First-principles data

1. Zr₃ScP₄ (P2/c): r²SCAN stiffness matrix element C11 234 GPa, stiffness matrix element C12 67.3 GPa, stiffness matrix element C13 95.4 GPa, stiffness matrix element C22 233 GPa, stiffness matrix element C23 93.0 GPa, stiffness matrix element C33 207 GPa
2. Tl₂LiSbO₆ (R3): r2SCAN shifted to the HSE06 gap long-wavelength refractive index 2.18, electronic part of the relative permittivity (εel) 4.76, refractive index n (λ = 589 nm) 2.33, Δn (long-wavelength limit) 0.114, birefringence Δn at 589 nm 0.115, photon energy hν at the 1 per micron onset of direct absorption 2.59 eV
3. ZnMg₂Y (Cmcm): r²SCAN absorptive part of the interband relative permittivity at 0.5 eV 60, absorptive part of the interband relative permittivity at 0.75 eV 69, absorptive part of the interband relative permittivity at 1 eV 53, absorptive part of the interband relative permittivity at 1.25 eV 39, absorptive part of the interband relative permittivity at 1.5 eV 35, absorptive part of the interband relative permittivity at 2 eV 20
4. AlInZnSe₄ (I4̄): r2SCAN+rVV10 stiffness matrix element C11 60.2 GPa, stiffness matrix element C12 28.7 GPa, stiffness matrix element C13 34.9 GPa, stiffness matrix element C33 60.2 GPa, stiffness matrix element C44 34.3 GPa, stiffness matrix element C66 29.8 GPa
5. MgPd7Se2 (I4/mmm): r²SCAN CIELAB lightness 82, a* coordinate in CIELAB color space -1, CIELAB b* 6, CIELAB chroma C* 6
6. Ag₃RhHf₂ (P4mm): r²SCAN stiffness matrix element C11 168 GPa, stiffness matrix element C12 158 GPa, stiffness matrix element C13 110 GPa, stiffness matrix element C33 211 GPa, stiffness matrix element C44 65.7 GPa, stiffness matrix element C66 108 GPa
7. InHgTlI₂ (P2₁/m): r2SCAN+rVV10 heat of formation -0.46 eV atom⁻¹
8. CdCl2·2H2O (C2/m): r2SCAN with spin–orbit coupling spin-splitting energy ΔE (VB) 0.00 meV, spin-splitting parameter α of the valence band 0.00 eV Å, spin-orbit-induced spin splitting in the conduction band 0.00 meV, spin-splitting strength α in the conduction band 0.00 eV Å
9. PtSc6O12 (R-3): r²SCAN stiffness matrix element C15 7.1 GPa
10. AuPdTi₄ (P4/mmm): r²SCAN heat of formation -0.41 eV atom⁻¹
11. GaZnY₂ (Fm3̄m): r²SCAN Y-4d N(EF) per eV per Y atom 1.00, Zn-3d N(EF) per eV per Zn atom 0.014, Ga-4s N(EF) per eV per Ga atom 0.028, Ga-4p N(EF) per eV per Ga atom 0.086
12. Ir (P6₃/mmc): r²SCAN plasma frequency 8.92 eV, Fermi-surface rms average of vF 6.80 ×10⁵ m/s, ρλ 4.43 ×10⁻¹⁶ Ω m², plasma frequency along the direction where it is lowest 8.82 eV, maximum plasma energy ħω_p 8.97 eV, product of resistivity and electron mean free path along the most favourable axis 4.16 ×10⁻¹⁶ Ω m²; vs observed: Ir (Fm-3m): product of resistivity and mean free path = 3.8 10⁻¹⁶ Ω m² (film, 295 K, by Fuchs' model, Fuchs-Sondheimer fit of resistivity against thickness)